Simulation summary

Formula  Space group  Case  Method  Remark  Result  lab value
LuTl3  Pm-3m, No. 221  wavelength: 633, thickness: 10  r2SCAN, from the optical spectrum  -  ħω_p (Drude) 6.96 eV  -
antifluorite Li2Se  Fm-3m  -  r2SCAN meta-GGA  -  E_form -1.43 eV atom⁻¹  formation enthalpy = -96 kcal/mol (298 K)
OsSeI  P21/c  -  optB86b-vdW  -  net spin moment 0.00 Bohr magnetons per atom  -
KNb3O6  P-62m, No. 189  -  r2SCAN meta-GGA  -  crystallographic density Dx 4.42 g cm⁻³; energy relative to the most stable decomposition products 87 meV/atom; cohesive energy 6.32 eV atom⁻¹  -
ScPtIn  Pnma, No. 62  -  DFT (PBE)  -  crystallographic density Dx 9.76 g cm⁻³; energy relative to the most stable decomposition products 37 meV/atom; cohesive energy 4.86 eV atom⁻¹; density of states at the Fermi level 0.55 per eV per atom  -
Ca2Cl3F  P42/mcm  -  r2SCAN+rVV10  -  E_form -3.02 eV atom⁻¹  -
NaSmO2  Cccm  -  HSE06 hybrid DFT  4f levels left out  calculated direct band gap 5.41 eV  -
orthorhombic rhenium dioxide  -  -  DFT (PBE)  -  cell volume per atom 10.6 Å³/atom  volume = 10.41 Å³/atom (diffraction)
Li2MgHfO4  I-4m2, No. 119  -  r2SCANh  -  calculated direct band gap 5.25 eV; calculated E_gap with SO coupling 5.07 eV; crystallographic density Dx 5.98 g cm⁻³; energy relative to the most stable decomposition products 13 meV/atom  -
MnFeF6  C2  -  r2SCAN+U  -  crystallographic density Dx 3.70 g cm⁻³  -
bismuth sulfide iodide  P3m1, No. 156  -  r2SCAN+D4  -  net spin moment 0.00 Bohr magnetons per atom  -
Ti5B2C4  R-3m, No. 166  -  DFT (PBE)  -  E_form -0.67 eV atom⁻¹  -
CsNaThF6  F-43m, No. 216  -  HSE06 hybrid DFT  -  calculated direct band gap 8.95 eV; crystallographic density Dx 4.27 g cm⁻³; energy relative to the most stable decomposition products 69 meV/atom  -
YGa3  Pm-3m, No. 221  -  r2SCAN meta-GGA  -  crystallographic density Dx 6.46 g cm⁻³; energy relative to the most stable decomposition products 53 meV/atom; cohesive energy 3.70 eV atom⁻¹; density of states at the Fermi level 0.43 per eV per atom  -
LuOI  P4/nmm  -  HSE06 hybrid DFT  -  calculated direct band gap 4.58 eV  -
CeEuAl2O6  P4/mmm, No. 123  -  DFT (PBE)  -  cell volume per atom 10.7 Å³/atom  -
vanadia  C2/m, No. 12  -  r2SCAN meta-GGA  -  E_form -2.44 eV atom⁻¹  V2O5 (Pmmn): formation enthalpy = -1600 kJ/mol, or -2.3 eV/atom (298 K)
Cr3GaC  Pm-3m  no spin  r2SCAN meta-GGA  -  modulus of rigidity 113 GPa; Young's modulus 293 GPa  -
tungsten(III) chloride  R-3c, No. 167  -  r2SCAN+U+rVV10  -  crystallographic density Dx 5.41 g cm⁻³; energy relative to the most stable decomposition products 68 meV/atom  -
Ba3CoFeO7  P1, No. 1  -  r2SCAN meta-GGA  -  cell volume per atom 17.0 Å³/atom  -
NiPtO3  R-3, No. 148  -  DFT (PBE)  -  net spin moment 0.00 Bohr magnetons per atom  -
TlThF5  P21/m, No. 11  -  r2SCAN meta-GGA  -  cell volume per atom 17.1 Å³/atom  -
Ca3EuYbO5  P4/nmm, No. 129  -  r2SCAN meta-GGA  -  E_form -3.16 eV atom⁻¹  -
BaRu5P3  Cmcm, No. 63  -  DFT (PBE)  -  modulus of rigidity 65 GPa; Young's modulus 173 GPa  -
CrNiRh  P4/mmm, No. 123  -  r2SCAN meta-GGA  -  E_form -0.04 eV atom⁻¹  -
Li2YBiI6  P21/m, No. 11  -  r2SCAN+D4  -  net spin moment 0.00 Bohr magnetons per atom  -
Gd2BiO3Cl3  Pmmn, No. 59  -  DFT (PBE)  -  crystallographic density Dx 5.75 g cm⁻³; energy relative to the most stable decomposition products 1 meV/atom; cohesive energy 5.09 eV atom⁻¹  -
Cr3Si-type Mo3Os  -  -  r2SCAN meta-GGA  -  crystallographic density Dx 12.94 g cm⁻³; energy relative to the most stable decomposition products 26 meV/atom; cohesive energy 6.24 eV atom⁻¹; density of states at the Fermi level 0.909 per eV per atom  density = 13.1 g/cm³ (approximate)
tetragonal thallium indium ditelluride  I4/mcm, No. 140  -  HSEsol  -  calculated band gap 0.83 eV  band gap = 0.86 eV (indirect)
LiCr2O4  P21/c, No. 14  double counting: following, kelvin: 600  PBEsol+DMFT at 600 K, paramagnetic  -  Eg (DMFT, paramagnetic) 0.0 eV; mass enhancement m*/m from DFT+DMFT 5.3; γ_DMFT per f.u. 109.6 mJ/(mol K²); largest long-lived local moment of the paramagnet along a single axis from dynamical mean-field theory 2.4 μ_B; maximum DMFT instantaneous local moment √⟨m_z²⟩ 2.70 μ_B  -
LiY2C  P-3m1  -  r2SCAN meta-GGA  -  bulk modulus B0 37 GPa  -
RbLiMgI4  I-4, No. 82  -  r2SCAN meta-GGA  -  net spin moment 0.00 Bohr magnetons per atom  -